| Compound | Space group | System | measured | Functional | Remark | Result |
|---|---|---|---|---|---|---|
| 6H-ZnS | - | - | band gap 3.84 eV (6H) | HSE06@PBE | - | calculated lowest direct bandgap 3.433 eV |
| MnNiCo₂Pd₁₂ | I4/mmm | - | - | DFT (PBEsol) | - | atomic volume 14 Å3/atom |
| WN(101̄0) slab | P6₃mc | 10.0 Å film | - | AM05 | doubtful: the cells may differ in a second way, such as a distortion that only some of them made, so their differences needn't come from the stated change | near-Fermi-level density of states (DOS, window half-width ≈ 0.4 eV) 0.602 states/eV per atom |
| Ti3Cu2Al2 | I4mm | - | - | r²SCAN+rVV10 | - | near-Fermi-level density of states (DOS, window half-width ≈ 0.4 eV) 0.640 states/eV per atom |
| NbMo₃Se₈ | Pmm2 | - | - | RPBE | doubtful: it includes the strain energy of another functional's geometry | formation energy from the elements -0.6 eV atom⁻¹ |
| SnGe₃S₅Se₃ | Cm | - | - | DFT (PBEsol) | - | average distance d_avg from Sn to the 6 nearest atoms 2.583 Å; average distance d_avg from Ge to the 6 nearest atoms 2.483 Å |
| CoPtGeSi | P21 | (001) surface, 11.0 Å film | - | DFT (PBE) | - | work function Φ 5.2 eV |
| CoAgAl₂(110) slab | P4/mmm | 4.0 Å film | - | DFT (PBEsol) | - | surface energy σ 1.7 J/m² |
| alpha-SnS | Pnma | sheet, 1 layer | - | MACE-MPA-0 (machine-learned potential) | doubtful: it includes the strain energy of another functional's geometry | formation energy from the elements -0.4 eV atom⁻¹ |
| LaH2F | P6/mmm | neutral F vacancy, 32-atom cell, from the pure elements | - | RPBE | doubtful: it includes the strain energy of another functional's geometry | formation energy 6.7 eV |
| CrOCl | - | neutral Cr vacancy in a sheet, 24-atom cell | - | DFT-LDA | - | thickness between the outermost atoms 4.926 Å; avg. 1NN radial relaxation around the defect (+ outward, − inward) 0.188 Å; max. displacement of host atoms 0.249 Å |
| Si3Ge2Sn | Imm2 | neutral Ge vacancy (next to 2 Ge and 2 Sn), 30-atom cell | - | DFT (PBE) | - | avg. 1NN radial relaxation around the defect (+ outward, − inward) -0.355 Å; max. displacement of host atoms 0.502 Å |
| Si₆Ge₅Sn | P3m1 | neutral germanium vacancy (V_Ge) (site 1 of 5), 36-atom cell | - | DFT (PBEsol) | doubtful: the moment doesn't fit the electron count, so bands are partly filled on this k-mesh | net spin magnetic moment per cell 0.665 μ_B; largest atomic spin magnetic moment 0.130 μ_B |
| Pb6Sn4Se3STe6 | C2 | - | - | MACE-MPA-0 (machine-learned potential) | - | ω_max(Γ) of the simulation cell 161.5 cm^-1; E_mix (ref. Pb₃Sn₂Se₂Te₃ and Pb₃Sn₂S₂Te₃, both Imm2) -0.412 meV atom⁻¹ |
| Al4P2AsSb | R3m | (11-20) surface, 10.1 Å film | - | r²SCAN+D3(BJ) | - | calculated bandgap energy 0.7 eV |
| Ni₂CuSn(010) slab | Ama2 | 9.2 Å film | - | DFT (PBE) | - | near-Fermi-level density of states (DOS, window half-width ≈ 0.2 eV) 0.717 states/eV per atom |
| Ba3PbS2O10 | Cm | - | - | DFT (PBE) | - | ρ_calc 4.793 g cm⁻³; mean nearest-neighbour distance 1.822 Å; a-axis length 14.47 Å; lattice parameter b 6.001 Å; length of lattice vector c 7.387 Å; conventional unit cell angle β 114.4 ° |
| PbSb2Te4 | R-3m | sheet, 2 layers | - | HSE06 hybrid DFT | - | ionization potential 5.0 eV |
| KNa₂BN₂ | I4/mmm | copper on the sodium site (Cu_Na), 1 in 10 | - | DFT (PBEsol) | - | energy of substitution 1.2 eV |
| LiAgBi2O6 | R3 | - | - | PBEsol+D3(BJ) | doubtful: it includes the strain energy of another functional's geometry | E_mix (ref. AgBiO₃ and LiBiO₃, both R3̄) 9.057 meV atom⁻¹ |
| Hf₄Ti₄C₅ | C2/m | - | - | revTPSS | - | calculated bandgap energy 0.0 eV |
| Ga4AlSb5 | R3m | (11-20) surface, 6.5 Å film | - | PET-MAD-S 1.6 (machine-learned potential) | - | surface energy σ 0.6 J/m² |
| HT-clinoenstatite MgSiO₃(001) slab | - | 5.0 Å film | - | DFT (PBE) | - | ionization potential 5.7 eV |
| ThCr2Si2-type LaPd₂As₂(100) slab | - | 10.6 Å film | - | RPBE | - | work function Φ 3.7 eV |
| Ti₄CN₃(010) slab | C2/m | 6.0 Å film | - | DFT-LDA | - | surface energy σ 3.6 J/m² |
| Pb₂STe(112̄0) slab | R3̄m | 8.7 Å film | - | DFT (PBEsol) | - | mean nearest-neighbour distance 2.807 Å; extent of the slab's atomic coordinates along the surface normal 6.780 Å; shortest interatomic distance 2.728 Å |
| YScN2 | P4/mmm | - | - | DFT (PBEsol) | doubtful: it includes the strain energy of another functional's geometry | E_mix (ref. ScN and YN, both Fm3̄m) 92.59 meV atom⁻¹ |
| Sb₂SSeTe | R3m | isolated sheet, 2 layers | - | HSE06@PBE | doubtful | E_vac − E_CBM 4.3 eV |
| TaWMo₂(110) slab | Fm3̄m | 4.5 Å film | - | DFT (PBEsol) | doubtful: it includes the strain energy of another functional's geometry | surface energy σ 3.1 J/m² |
| 2H β-GaSe | - | isolated sheet, 2 layers | GaSe (P-6m2): ionisation energy 5.4 eV (ultraviolet photoemission in ultrahigh vacuum) | PBE+D3(BJ) | - | ionization potential 5.5 eV |
| GaAl₃As₄(112̄0) slab | P3̄m1 | 7.5 Å film | - | PET-OMAD-S (machine-learned potential) | - | surface energy σ 0.4 J/m² |
| Ta₂MoCo(110) slab | Fm3̄m | 8.9 Å film | - | DFT-LDA | doubtful: it includes the strain energy of another functional's geometry | surface energy σ 3.0 J/m² |